The (1 1 1) surface plane of lanthanum hexaboride (LaB6) (#221) (slab thickness = 11.9 Å) was studied in PBE, where its electronic density of states near the Fermi level (within about 0.2 eV) equals 0.112 states/eV per atom.

Within PBEsol, Sr2ZrTiO6 (#25) (remark: doubtful: it includes the strain energy of another functional's geometry) is found to have an E_f of -3.26 eV per atom.

the PtNi3 (0 0 1) surface (#15) (slab thickness = 5.5 Å) was studied in PBE, where its γ_surf equals 2.07 J/m².

Within PBE, the (11-20) surface of YScAl2N4 (R-3m) (4.7 Å film) is found to have a calculated direct gap E_g,dir of 0.440 eV.

Within PBEsol, a neutral V_N center in chalcopyrite magnesium silicon nitride (#122) (periodic cell with 32 atoms) is found to have a total spin magnetic moment of the cell of 0.969 Bohr magnetons and a maximum site-projected spin moment of 0.057 Bohr magnetons.

Within PBE, the FeB-type titanium monosilicide (0 1 0) surface (slab thickness = 7.2 Å) (remark: doubtful: it includes the strain energy of another functional's geometry) is found to have a γ_surf of 1.94 J/m².

A 2D form of TiSnSe4 (#10) (1-layer slab) was studied in LDA, where its workfunction equals 5.77 eV.

L10 PdPt was studied in MACE-MPA-0 (machine-learned potential), where its E_f equals -0.03 eV per atom.

Within PBE, PbGe (#216) is found to have an atomic volume of 33.2 A^3/atom.

Experiment gives CuInTe2 (I-42d) a longitudinal speed of sound of 3.52 km/s (at room temperature, by ultrasonic pulse-echo, on a polycrystal) and a transverse speed of sound of 1.85 km/s (at room temperature, by ultrasonic pulse-echo, on a polycrystal). Experiment gives CuInTe2 (chalcopyrite, I-42d) a Debye temperature of 195 K. Experiment gives CuInTe2 (I-42d) a Poisson's ratio of 0.313. Within PET-MAD-S 1.6 (machine-learned potential), copper indium ditelluride (CuInTe2) (#156) is found to have a C44 of 11.81 GPa, a Poisson's ratio from the Hill-averaged bulk and shear moduli of 0.332, a longitudinal sound velocity v_l (polycrystalline) of 3.383 km/s, an aggregate shear-wave velocity V_S of 1.698 km/s and a Debye temperature from elastic constants of 182.0 K.

Within PBE0@PBE, a 2D form of ordered Bi2S1.5Se1.5 (#12) (1-layer slab) is found to have a calculated direct gap E_g,dir of 2.477 eV.

Within optB86b-vdW, the ordered NiGe0.5Si0.5 (0 1 0) surface (#26) (slab thickness = 11.3 Å) (remark: doubtful: it includes the strain energy of another functional's geometry) is found to have a γ_surf of 2.23 J/m².

Within PBEsol, a neutral Sc vacancy (6-fold site) in Sr2Sc2CAs2 (P-6m2) (28-atom cell) is found to have an average displacement of first-nearest-neighbor atoms away from the defect site of -0.015 Å and a maximum atomic displacement in the host lattice of 0.295 Å.

Within HSE06@PBE, the monoclinic gallium sesquioxide (1 0 0) surface (slab thickness = 12.1 Å) is found to have an ionization potential of 8.40 eV.

Within PBEsol, a C_N center (site 4 of 5) in Hf2ZrTi2N5 (#44) (x_C = 20%) is found to have an electronic density of states near the Fermi level (within about 0.4 eV) of 0.346 states/eV per atom.

A neutral Ba vacancy in Ba3Ac (P63/mmc) (24-atom cell, Ba-rich) was studied in PBEsol, where its E_f equals 1.27 eV.

Within PBEsol, a Ge_Al center in wurtzite aluminium nitride (#186) (1 out of 24) is found to have a substitution energy E_sub of 4.77 eV.

Within LDA, a neutral V_Li center in LiRuGa4 (#123) (pure-element reservoirs, 24-atom supercell) (remark: doubtful: it includes the strain energy of another functional's geometry) is found to have an E_f of 1.32 eV.

As measured, bulk Ta2O5 (phase not stated) has a band gap of 4.2 eV (300 K). Within PBE+rVV10L, the (0 1 0) surface plane of ditantalum pentoxide (Ta2O5) (#65) (slab thickness = 13.1 Å) is found to have a calculated E_gap of 0.95 eV.

Within SevenNet-l3i5 (machine-learned potential), a Cu_Zn center in NaZnAs (#129) (1 out of 8) is found to have a substitution energy E_sub of 0.41 eV.

A 2D form of PtSeTe (#156) (4 monolayers) was studied in r2SCAN+D3(BJ)-ATM, where its energy of cleavage equals 0.48 J/m².

The (11-20) surface of AlTaCSi (R3m) (7.6 Å film) was studied in r2SCAN, where its workfunction equals 4.13 eV.

A 2D form of P-aurous bromide (4 monolayers) was studied in LDA (remark: doubtful), where its harmonic mean of the directional hole effective masses equals 0.693 m0.

Within PBEsol, rhombohedral elemental antimony is found to have an electronic density of states near the Fermi level (within about 0.4 eV) of 0.255 states/eV per atom.